Computed values

At the r²SCAN level, LiNi₃B₂ (P6₂22, hexagonal) shows a B0 of 195 GPa.
According to r²SCAN, α-WB has a B0 of 362 GPa. In the lab, it shows a bulk modulus of 381 GPa (powder, radial X-ray diffraction in a diamond anvil cell to 36 GPa).